DFT results

SrIr2In2 (space group Fmmm)
functional: rev-vdW-DF2
calculated band-gap energy: 0.00 eV

Hf4Ti3C2N5 (space group R3m, rhombohedral)
functional: r²SCAN
density of states N(E) averaged over approximately EF ± 0.4 eV: 0.302 states/eV per atom

Ba3ZrRu2O9 (space group P63/mmc, hexagonal)
functional: MS0
remark: doubtful: it includes the strain energy of another functional's geometry
formation energy: -2.52 eV/atom

Ru3GeSi2 (space group P4/mmm, tetragonal)
functional: r2SCAN+rVV10
density of states N(E) averaged over approximately EF ± 0.2 eV: 0.149 states/eV per atom

La6RhSb2 (space group P31m), Bi substituting for Sb, 1 in 6
functional: PBEsol
unit-cell parameter a: 8.646 angstrom
lattice constant c: 4.111 angstrom
avg. dopant–NN distance (9 neighbors): 3.362 angstrom
volume change per atom: 0.583 %

InCoTiS3 (space group P21/m), neutral Co vacancy, 36-atom cell, from the pure elements
functional: PBEsol
formation enthalpy: 0.81 eV

Sr3Lu4O9 (space group R3, rhombohedral)
functional: PBEsol
unit-cell parameter a: 5.830 angstrom
lattice constant c: 24.60 angstrom

Pd3Te3Se (space group Cm)
functional: HSE06+D3(BJ)
remark: doubtful: it includes the strain energy of another functional's geometry
energy of mixing ΔE_mix (reference states: Pd3Te4 and Pd3Se4, both in space group R-3m): 4.819 meV/atom

Zr5Cu2Al (space group I4/mmm)
functional: PET-MAD-S 1.6 (machine-learned potential)
bulk modulus B0: 105 GPa

Sc8P2TeSeS4 (space group C2/m, monoclinic)
functional: PET-MAD-S 1.6 (machine-learned potential)
bulk modulus B0: 89 GPa

MgZr2Mo (space group P4/mmm, tetragonal), (110) face, 4.8 Å film
functional: HSE12s
remark: doubtful: it includes the strain energy of another functional's geometry
surface formation energy: 1.68 J m-2

YRhAu2 (space group I-4m2, tetragonal), (100) face, 8.3 Å film
functional: HSE06
ionisation energy: 3.69 eV

CaTi2O4-type magnesium aluminum oxide, Ni_Al, 1 in 20
functional: r²SCAN
M_tot per cell: 1 Bohr magnetons
largest local magnetic moment (spin contribution): 0.875 Bohr magnetons

CaLaS2 (space group P4/mmm, tetragonal), (110) face, 17.2 Å film
functional: PBEsol
surface formation energy: 0.59 J m-2

LaCrOSe2 (space group C2/m, monoclinic), Co_Cr (12-fold site), 1 in 6
functional: r²SCAN
remark: doubtful: it includes the strain energy of another functional's geometry
substitutional energy: 2.31 eV

Ti3Nb3C2 (space group Pmm2, orthorhombic)
functional: r²SCAN
mean bond length at the Ti site for 2-fold coordination: 2.142 angstrom

ZnIr2Sn2 (space group P-3m1, trigonal), (11-20) face, 8.7 Å film
functional: PBEsol
WF: 4.73 eV

Cs2TaBr6 (space group Fm-3m, cubic), v_Cs (q = 0), 36-atom cell
functional: r²SCAN
density of states N(E) averaged over approximately EF ± 0.4 eV: 0.809 states/eV per atom

Sr6GeN2 (space group C2/m, monoclinic), (010) face, 10.5 Å film
functional: r2SCAN+SOC
density of states N(E) averaged over approximately EF ± 0.2 eV: 0.494 states/eV per atom

La8Bi2Sb3AsTe2 (space group P-1, triclinic)
functional: PET-OMat-S (machine-learned potential)
formation energy: -1.36 eV/atom

RbKAu2 (space group Amm2, orthorhombic), (010) face, 14.1 Å film
functional: r²SCAN
average nearest-neighbor distance: 3.074 angstrom
film thickness t from the outermost nuclear positions: 11.87 angstrom
shortest interatomic distance: 2.743 angstrom

W3MoSeTe7 (space group P3m1, trigonal), v_W (q = 0) (site 2 of 3), 36-atom cell
functional: HSE06
calculated energy gap between occupied and unoccupied states: 0.000 eV
M_tot per cell: 2 Bohr magnetons
largest local magnetic moment (spin contribution): 0.259 Bohr magnetons

germanium monoselenide (space group Imm2, orthorhombic), (100) face, 11.3 Å film
functional: MS-PBEl
electron affinity χ: 4.11 eV
measured: GeSe (Pnma): electron affinity 4.27 eV (ionisation energy less the band gap)

Ba2SeTe (space group R-3m, rhombohedral), (11-20) face, 9.5 Å film
functional: PBEsol+D3
remark: doubtful: it includes the strain energy of another functional's geometry
surface formation energy: 0.72 J m-2